| crystal | symmetry | system | method | remark | result | lab value |
|---|---|---|---|---|---|---|
| La2CuOsSi6 | Amm2 | - | rMS-RPBEl | doubtful: it includes the strain energy of another functional's geometry | E$_{mix}$ (ref. LaCuSi$_3$ and LaOsSi$_3$, both I4mm) -22.86 meV per atom | - |
| Na$_2$KAs | Fm$\bar{3}$m | on the lattice of KNa2Sb | rSCAN | - | calculated energy band gap 0.5 eV | - |
| Zr$_2$HfSc | Cmmm | - | GGA-PBEsol | - | frequency of the lowest Γ-point optical mode (negative values denote imaginary frequencies) 50.92 1/cm; electron-phonon coupling strength λ 1.137; electronic MFP λ$_e$ (T = 300 K) 1.933 nm | - |
| CuLiTi$_4$ | Cmmm | on the lattice of Zr4LiCu | DFT-LDA | - | electronic density of states near the Fermi level (within about 0.2 eV) 0.962 states/eV per atom | - |
| ZnBeTe$_2$ | P$\bar{4}$m2 | +0.75% uniaxial strain along [001] | HSE | - | calculated smallest valence-to-conduction band gap at the same k-point 2.861 eV | - |
| chalcopyrite MgSiN$_2$ | I$\bar{4}$2d | - | GGA-PBEsol | - | average volume per atom 11 A^3/atom | - |
| orthorhombic CdZn₃TeSSe₂ | Amm2, orthorhombic | - | HSE | - | calculated smallest valence-to-conduction band gap at the same k-point 0.974 eV | - |
| IrPt3Rh4 | R-3m | - | r²SCAN | - | electronic density of states near the Fermi level (within about 0.2 eV) 1.465 states/eV per atom | - |
| W$_3$SiGe$_5$ | C2 | +5.4% shear strain between [001] and [010] | GGA-PBEsol | without LO-TO splitting | highest phonon wavenumber at q = 0 (without LO–TO splitting) 356 1/cm | - |
| CaF2 | Fm-3m | -1.5% uniaxial strain along [111] | GGA-PBEsol | - | frequency of the lowest Γ-point optical mode (negative values denote imaginary frequencies) 250.9 1/cm; orientation-averaged phonon thermal conductivity at 300 K 9.752 W/(m·K); in-plane (⊥ c) lattice thermal conductivity at 300 K 9.431 W/(m·K); phonon thermal conductivity along the c-axis at 300 K 10.40 W/(m·K); average lattice thermal conductivity of the isotopically pure crystal at 300 K 9.802 W/(m·K) | unstrained CaF2 (Fm-3m): thermal conductivity = 10 W/(m K) (295 K), thermal conductivity = 9.7 W/(m K) (Kodak Irtran 3) |
| PtCaSiGe$_2$ | I4mm | +2.4% biaxial strain in the (110) plane, other dimensions held | GGA-PBEsol | - | electronic density of states near the Fermi level (within about 0.2 eV) 0.335 states/eV per atom; total energy per atom referenced to zero strain 14.09 meV per atom; mean biaxial stress (tension positive) 4.737 GPa | - |
| Zn5S4Te | R3m | - | WC | - | formation enthalpy -0.7 eV atom⁻¹ | - |
| IrCr$_2$ | Cmcm | - | HISS | - | average volume per atom 12 A^3/atom | - |
| L12 FeNi$_3$ | - | -1.2% biaxial strain in the (001) plane | optB88-vdW | - | magnetization M 1.2 Bohr magnetons per atom | unstrained FeNi3 (Cu3Au type, Pm-3m): saturation moment per atom = 1.2 μB (ordered, approximate) |
| ZnEuSi | P6$_3$/mmc | - | HISS | - | frequency of the lowest Γ-point optical mode (negative values denote imaginary frequencies) 75.37 1/cm | - |
| AgCuFr$_2$S$_3$O | Cm | - | SCAN | doubtful: it includes the strain energy of another functional's geometry | formation enthalpy -0.7 eV atom⁻¹ | - |
| Ga$_3$AlAg$_6$Sr$_2$ | P$\bar{6}$m2 | - | r²SCAN | - | calculated energy band gap 0.0 eV | - |
| GaZr$_3$ | Pm$\bar{3}$n | - | r²SCAN | - | Hill-averaged Poisson ratio 0.274; longitudinal sound velocity v$_l$ (polycrystalline) 5.114 km/s; polycrystalline transverse sound velocity 2.854 km/s; Debye temperature derived from elastic moduli 344.0 K | - |
| Ga$_2$In$_2$PSb$_3$ | Cm | at 3 GPa | r²SCAN | without LO-TO splitting | highest phonon wavenumber at q = 0 (without LO–TO splitting) 353 1/cm | - |
| Mo$_2$WTa | C2/m | - | AM05 | - | calculated energy band gap 0.0 eV | - |
| NiCo$_2$Ru$_2$ | P2/m | - | r²SCAN | - | magnetization M 1.0 Bohr magnetons per atom | - |
| VMo$_2$TaSi$_4$ | Pmm2 | - | optPBE-vdW | - | electronic density of states near the Fermi level (within about 0.2 eV) 0.579 states/eV per atom | - |
| bixbyite In2O3 | Ia-3 | - | r2SCAN+D4 | - | calculated smallest valence-to-conduction band gap at the same k-point 1.658 eV | band gap = 2.8 eV (cubic) |
| In$_2$GaSb$_3$ | P3m1 | - | PET-OMAD-S (machine-learned potential) | - | formation enthalpy -0.1 eV atom⁻¹ | - |